Computed values

21R-silicon carbide (No. 160) ((0001)-plane biaxial strain: -2%) was studied in GFN1-xTB (tight binding), where its calculated band gap equals 2.09 eV. In experiments on unstrained SiC (21R, R3m), the band gap is 2.86 eV (4.2 K, indirect, exciton gap (exciton binding energy not added)).
ε-InSe (P-6m2) was studied in HSE06@PBE, where its calculated band gap equals 0.89 eV. When it is measured, the band gap is 1.31 eV (4 K, near-band-edge photoluminescence peak).
Within revTPSS, YFe2Si2 (I4/mmm) is found to have a calculated band gap of 0.00 eV.
LaCrGe3 (P63/mmc) (+1.5% uniaxial strain along [11-20]) was studied in vdW-DF-cx, where its calculated band gap equals 0.00 eV. In experiments on unstrained LaCrGe3 (hexagonal, P63/mmc), the band gap is 0 eV (metallic, no gap).
Within DFT (r2SCAN), TiTaSi2 (No. 6) (external pressure of 5 GPa) is found to have a calculated band gap of 0.00 eV.
Within GW (G₀W₀@PBE), ordered Ge0.5Si0.5O2 (No. 65) (uniaxially strained by +2% along [001], zero transverse strain) is found to have a calculated band gap of 4.92 eV.
Within DFT (PBEsol), MoRuN2 (P63/mmc) is found to have a calculated band gap of 0.00 eV.
KCu2NbSe4 (No. 40) was studied in SCAN, where its calculated band gap equals 1.63 eV.
GaAl2PAs2 (P3m1) (+0.5% uniaxial strain along [0001]) was studied in GW (G₀W₀@LDA), where its calculated band gap equals 1.52 eV.
Within HSE06@PBE, SnGe2Te3 (Cm) is found to have a calculated band gap of 0.52 eV.
HfZrNbSe6 (No. 156) (lattice parameters set to HfZrNbS6 values) was studied in vdW-DF2, where its calculated band gap equals 0.00 eV.
Within DFT (PBE), ScGaBi2O6 (No. 146) (uniaxially strained by -0.8% along [11-20]) is found to have a calculated band gap of 3.01 eV.
Within GFN1-xTB (tight binding), NbWS3Se (No. 156) ((0001)-plane biaxial strain: +2%) is found to have a calculated band gap of 0.00 eV.
ZrPN3 (No. 38) was studied in GW (G₀W₀@PBEsol), where its calculated band gap equals 1.71 eV.
Within GW (G₀W₀@PBEsol), ordered InSe0.5S0.5 (No. 156) is found to have a calculated band gap of 1.02 eV.
Ir2CoNi5Si8 (No. 6) (uniaxially strained by +2% along [010], zero transverse strain) was studied in DFT (LDA), where its calculated band gap equals 0.00 eV.
Within HSE06@PBE, MgSn5O6 (No. 6) (external pressure of 2.5 GPa) is found to have a calculated band gap of 1.26 eV.
ScInAlN3 (No. 8) ((001)-plane biaxial strain: -3.6%) was studied in PBE0, where its calculated band gap equals 3.87 eV.
ordered W0.25Mo0.75S1.75Te0.25 (No. 156) ((0001)-plane biaxial strain: -1%) was studied in GFN1-xTB (tight binding), where its calculated band gap equals 0.83 eV.
Within WC, MgSc2Si2 (No. 99) is found to have a calculated band gap of 0.00 eV.
Within PBE+U, cubic strontium titanate is found to have a calculated band gap of 2.15 eV. Experimentally, it has a band gap of 3.2 eV (powder, photoelectrochemical photocurrent spectrum).
Within GW (G₀W₀@LDA), CsPbI3 (Pm-3m) is found to have a calculated band gap of 1.94 eV.
Within DFT (LDA), Sc2In2Al3N7 (No. 160) ((0001) in-plane biaxial strain of -3%, no out-of-plane cell relaxation) is found to have a calculated band gap of 0.53 eV.
Within revPBE, ZrSi3O8 (No. 160) is found to have a calculated band gap of 4.67 eV.